Computed values

Crystal, Space group, System, Functional, Remark, Result, lab value
NiAs-type CrTe, P63/mmc, "(11-20) surface, 8.2 Å film", RPBE, -, work function 4.20 eV, -
Ca₅Sr, "C2/m, #12", "(100) surface plane, film thickness 6.5 Å", DFT-PBE, doubtful, average DOS within approximately ±0.2 eV of the Fermi level 1.338 states/eV per atom, -
ordered K₀.₅Na₀.₅LiTe, "Pmma, #51", "(110) surface plane, film thickness 4.6 Å", DFT-HSE06, -, calculated band gap 2.81 eV, -
wurtzite SiGe, P63mc, "(11-20) surface, 11.9 Å film, hydrogen-capped", DFT-PBE, -, electron affinity 3.36 eV, -
BiSbSeTe2, -, "neutral Sb-on-Bi antisite (next to 3 Se and 3 Te) in a sheet, 20-atom cell", DFT-PBE, -, thickness between the outermost atoms 7.343 Å; mean radial shift ⟨Δr⟩ of the defect's first neighbours (negative if inward) -0.066 Å; displacement d_max of the most displaced host atom 0.111 Å, -
MgCaLi₄Si₂, "R3m, #160", "(11-20) surface plane, film thickness 4.5 Å", DFT-PBEsol, -, ionization potential (IP) 3.07 eV, -
rock salt InTe, -, "(001) surface plane, film thickness 15.7 Å", DFT (LDA), doubtful: it includes the strain energy of another functional's geometry, E_surf 0.43 J m⁻², -
ScInAlN3, Cc, -, DFT-PBEsol, -, electron effective mass m* 0.43 m0, -
ZrSnSSe3, Cm, -, PBE+D3(BJ), -, average DOS within approximately ±0.2 eV of the Fermi level 0.217 states/eV per atom, -
ordered Mg₀.₂₅Zn₀.₇₅O, "Amm2, #38", "neutral Zn-site vacancy (V_Zn) (site 1 of 2), supercell size: 32 atoms", DFT-PBE, -, calculated maximum bandgap in the neighbourhood of the Fermi energy 1.360 eV; calculated energy gap between occupied and unoccupied states 0.000 eV, "Mg0.25Zn0.75O (alloy, wurtzite, P63mc): band gap 3.8 eV (film, 300 K, optical absorption)"
AsP, "R3m, #160", "(11-20) surface plane, film thickness 9.1 Å", DFT (LDA), doubtful: it includes the strain energy of another functional's geometry, E_surf 0.72 J m⁻², -
Al₂ZnP₂I₂, "Fmm2, #42", -, PBE+D3(BJ), -, unit-cell parameter a 7.684 Å; unit-cell edge length b 8.082 Å; c-axis length 11.98 Å; ρ_calc 3.883 g/cm³; average distance from each atom to its closest neighbor 2.416 Å; average spacing between adjacent layers 5.992 Å, -
rutile MgF₂, -, "Sb incorporated on the Mg sublattice (Sb_Mg), +1.5% biaxial strain in the (001) plane, 1/8 doping", DFT (LDA), doubtful: it includes the strain energy of another functional's geometry, energy of substitution 7.38 eV, -
GeBi₂Te₄, "R-3m, #166", "atomically thin sheet, 1-layer", DFT-PBE, doubtful: it includes the strain energy of another functional's geometry, formation energy from the elements -0.18 eV per atom, -
TiZrMgO₅, "Amm2, #38", -, DFT-r2SCAN, -, unit-cell parameter a 10.23 Å; unit-cell edge length b 3.871 Å; c-axis length 10.06 Å, -
Janus SnSSe, -, "atomically thin sheet, thickness of 4 layers", DFT (LDA), doubtful, electron affinity 6.01 eV, -